[vdW-DF3-opt2] SrSnZnSb2 [#36]: mean atomic volume = 29 A^3/atom
[rMS-RPBEl] LaSbO4 [I41/a]: mean atomic volume = 15 A^3/atom
[PET-OMAD-S+D3(BJ) (machine-learned potential)] CaMgSbCl [#166]: mean atomic volume = 25 A^3/atom
[PBEsol+D3] SrMgO2 [#152]: mean atomic volume = 15 A^3/atom
[PET-OMAD-S (machine-learned potential)] Ti5AlC2 [#187]: mean atomic volume = 14 A^3/atom
[PBEsol] gamma-Si3N4 [#227], (111)-plane biaxial strain: +3%: mean atomic volume = 9 A^3/atom; vs experimental value: unstrained Si3N4 (P63/m): volume = 10.39 Å³/atom (150 K, diffraction)
[PBEsol] L12 MnPd3 [Pm-3m]: mean atomic volume = 14 A^3/atom; vs experimental value: MnPd3 (I4/mmm): volume = 14.83 Å³/atom (diffraction)
[TM] L12 NbIr3, at a pressure of 2 GPa: mean atomic volume = 15 A^3/atom; vs experimental value: NbIr3 (Pm-3m) at ambient pressure: volume = 14.75 Å³/atom (diffraction)
[SevenNet-0 (machine-learned potential)] GaAlBAs3 [P3m1], -3% biaxial strain in the (0001) plane: mean atomic volume = 19 A^3/atom
[r²SCAN-L] Pd3CuGa2 [P4/mmm]: mean atomic volume = 14 A^3/atom
[HSE06] HfNi2P2 [#164]: mean atomic volume = 14 A^3/atom
[HISS] L12 Pt3In [#221], (111)-plane biaxial strain: +1.6%: mean atomic volume = 16 A^3/atom; vs experimental value: unstrained Pt3In (Pm-3m): volume = 15.86 Å³/atom (diffraction)
[r2SCAN] Mg3ZnO4 [#156], ε_[0001] = -2%, uniaxial: mean atomic volume = 12 A^3/atom
[SevenNet-l3i5+D3(BJ) (machine-learned potential)] PtN2O2 [#166], at a pressure of 2 GPa: mean atomic volume = 15 A^3/atom
[PBEsol] HgZn3SeTe3 [R3m]: mean atomic volume = 28 A^3/atom
[mBEEF] WMoO6 [R3m], +2% uniaxial strain along [0001]: mean atomic volume = 14 A^3/atom